Computed values

Q: What does revPBE+D3 give for Ag7AsS6 (space group P213)?
A: The length of lattice vector a is 10.284 angstrom.
As measured, it has a = 10.475 Å (diffraction).

Task: estimate the vdW-DF-cx result for C15 HfZn2 (space group Fd-3m).
Answer: length of lattice vector a 7.242 angstrom
As measured, HfZn2 (Fd-3m) has a = 7.32 Å (diffraction).

Q: What does optB86b-vdW give for B11 TiAu (space group No. 129)?
A: The formation enthalpy is -0.46 eV atom⁻¹.

Q: What does HSE give for rhombohedral indium monoselenide?
A: The length of lattice vector a is 4.040 angstrom and the lattice constant c is 27.498 angstrom.
Experiment gives it a = 4 Å (rhombohedral, X-ray diffraction).

Q: What does B3LYP give for CeRu₄P₁₂ (space group No. 204) (remark: in its own antiferromagnetic order)?
A: The total magnetic moment per atom is 0.00 Bohr magnetons per atom.

Task: estimate the revPBE+D3 result for filled skutterudite LaRu₄P₁₂.
Answer: total magnetic moment per atom 0.00 Bohr magnetons per atom

Task: estimate the PBE+D3 result for RhSn₂ (space group No. 140).
Answer: average volume per atom 19.5 A^3/atom
Experimentally, it has a volume of 19.25 Å³/atom (diffraction).

Q: What does vdW-DF3-opt2 give for cubic Laves phase GdFe₂?
A: The local spin moment on Gd is 7.24 μB and the local spin moment on Fe is 1.86 μB.

Task: estimate the RPBE result for YNi₂B₂C (yttrium nickel borocarbide) (space group No. 139).
Answer: formation enthalpy -0.49 eV atom⁻¹

Q: What does BEEF-vdW give for NdAlGe (space group No. 109)?
A: The formation enthalpy is -0.66 eV atom⁻¹.

Q: What does optB88-vdW give for rhombohedral BFO (space group No. 161)?
A: The bulk modulus B is 111 GPa.
Measurements on it find a bulk modulus of 100 GPa (powder, synchrotron XRD in a diamond anvil cell at room temperature).

Task: estimate the BEEF-vdW result for gamma titanium aluminide.
Answer: bulk modulus B 117 GPa
Measurements on TiAl (γ, P4/mmm) find a bulk modulus of 111 GPa.

Q: What does vdW-DF2 give for AlB2-type chromium diboride (space group No. 191)?
A: The formation enthalpy is -0.21 eV atom⁻¹.
As measured, it has a formation enthalpy of -129.8 kJ/mol (hexagonal).

Q: What does G0W0@r2SCAN give for β-strontium cyanamide (space group No. 166) (r²SCAN-relaxed geometry)?
A: The theoretical lowest direct bandgap is 6.48 eV.

Task: estimate the RPBE result for BaTi4O9 (space group Pmmn).
Answer: ε(0) 92.7
Experimentally, it has a static permittivity of 38 (polycrystal, microwave measurement at 6-7 GHz).

Q: What does HSE06+D3 give for cubic cobalt diselenide (space group No. 205) (remark: D3 may have made this false)?
A: The average volume per atom is 17.3 A^3/atom.
Measurements on it find a volume of 16.76 Å³/atom (diffraction).

Task: estimate the HSEsol result for FeGe(OH)₆ (space group No. 1).
Answer: bulk modulus B 93 GPa
Experimentally, FeGe(OH)6 (tetragonal stottite, P42/n) has a bulk modulus of 78.4 GPa (single crystal, 300 K, high-pressure single-crystal X-ray diffraction).

Task: estimate the PBE+D3 result for KTiO(AsO₄) (potassium titanyl arsenate) (space group No. 33).
Answer: ε_∞ 3.80

Task: estimate the revPBE result for Ce₃Al (space group No. 194).
Answer: length of lattice vector a 6.773 angstrom and lattice constant c 5.371 angstrom
In the lab, Ce3Al (P63/mmc) shows a = 7, c = 5.42 Å (polycrystal, X-ray diffraction).

Task: estimate the r2SCAN0 result for CsCl-type LuPd (space group Pm-3m).
Answer: length of lattice vector a 3.424 angstrom
When LuPd (Pm-3m) is measured, a = 3.422 Å (diffraction).

Task: estimate the revTPSS result for C15 TaV2 (space group Fd-3m).
Answer: total magnetic moment per atom 0.00 Bohr magnetons per atom

Task: estimate the SCAN result for Mg₃Al₂Si₃O₁₂ (space group No. 230).
Answer: theoretical lowest direct bandgap 6.12 eV
As measured, Mg3Al2Si3O12 (Ia-3d) has a band gap of 8.7 eV (pyrope, 300 K, normal-incidence specular reflectance).

Task: estimate the revPBE result for brucite (magnesium dihydroxide).
Answer: theoretical lowest direct bandgap 3.54 eV

Q: What does B3LYP give for GdPd₃ (space group No. 221)?
A: The formation enthalpy is -1.04 eV atom⁻¹.
Experimentally, it has a formation enthalpy of -0.826 eV/atom (powder, direct synthesis calorimetry).

Q: What does GGA-PBE give for monoclinic TaNi₃?
A: The length of lattice vector a is 4.546 angstrom, the unit-cell edge length b is 5.127 angstrom, the lattice constant c is 8.654 angstrom and the lattice angle β is 100.82 °.
In experiments on it, a = 4.532, b = 5.125, c = 8.632 Å (quoted cell, on the paper's own axes).

Q: What does rVV10 give for B2 TiRu (space group No. 221)?
A: The formation enthalpy is -0.75 eV atom⁻¹.
As measured, TiRu (Pm-3m) has a formation enthalpy of -154 kJ/mol (calorimetry).

Q: What does RPBE give for Na2Ti2As2O (space group I4/mmm)?
A: The local spin moment on Ti is 0.37 μB.

Task: estimate the PBE0 result for B20 cobalt monosilicide (space group No. 198).
Answer: bulk modulus B 211 GPa
Experimentally, it has a bulk modulus of 207 GPa.

Task: estimate the LDA result for Mn3Ta2O8 (space group I41/a) (remark: in its own antiferromagnetic order).
Answer: total magnetic moment per atom 0.00 Bohr magnetons per atom

Task: estimate the RPBE result for A15 triniobium aluminide (space group No. 223).
Answer: length of lattice vector a 5.227 angstrom
In experiments on it, a = 5.187 Å (A15, pressed powder fired in helium).

Q: What does r2SCAN0 give for Cd₄As₂Br₃ (space group No. 205) (cell and ions relaxed in r2SCAN+rVV10)?
A: The theoretical band-gap energy is 2.76 eV.

Task: estimate the r2SCAN+D3 result for chalcopyrite copper iron sulfide (remark: D3 may have made this false; with PBEsol+U's ε∞).
Answer: highest Γ-point phonon frequency including LO-TO splitting 393 cm-1